Calculated properties

At the HSE06@PBE level, a free-standing 2D crystal of boron nitride in #42 (thickness of 2 layers) shows an E_vac − E_CBM of 1.1 eV. In the lab, BN (cubic, F-43m) shows an electron affinity of -0.3 eV. According to optB88-vdW, a film, in (100) orientation, of hafnium oxide (~8 Å thick, outermost O replaced by S) has an E_vac − E_CBM of 5.2 eV. According to LDA, a free-standing 2D crystal of BiI3-type ferric chloride (thickness of 2 layers) (remark: not the ground state) has an E_vac − E_CBM of 6.9 eV. At the r2SCAN level, Al3NPAs(010) in #44 (slab thickness = 5.5 Å) shows an E_vac − E_CBM of 4.6 eV. According to HSE06, the (110) surface of HfSiO4 in F-43m (11.7 Å film) has an E_vac − E_CBM of 4.5 eV. According to HSE06@PBE, 4H-silicon carbide(10-10) (5.4 Å slab, dangling bonds saturated with H) has an E_vac − E_CBM of 1.5 eV. At the HSE06 level, ordered AlP0.5Sb0.5(11-20) in #160 (slab thickness = 4.1 Å) shows an E_vac − E_CBM of 3.5 eV. At the PBEsol level, the (001) surface of LaNbO4 in I41/a (8.8 Å film) shows an E_vac − E_CBM of 3.0 eV. At the r2SCAN level, MgZn2Se3(010) in #44 (slab thickness = 6.1 Å) shows an E_vac − E_CBM of 3.7 eV. According to PBEsol, ordered Sn0.5Ge0.5(0001) in #166 (7.1 Å slab, dangling bonds saturated with H) has an E_vac − E_CBM of 4.5 eV. According to r2SCAN+rVV10, a free-standing 2D crystal of orthorhombic germanium monosulfide in #62 (thickness of 2 layers) has an E_vac − E_CBM of 3.5 eV. As measured, GeS (Pnma) has an electron affinity of 4.11 eV (photoemission ionisation energy minus band gap). According to PBE, Mg2ZnO3(10-10) in #164 (slab thickness = 7.8 Å) has an E_vac − E_CBM of 3.7 eV.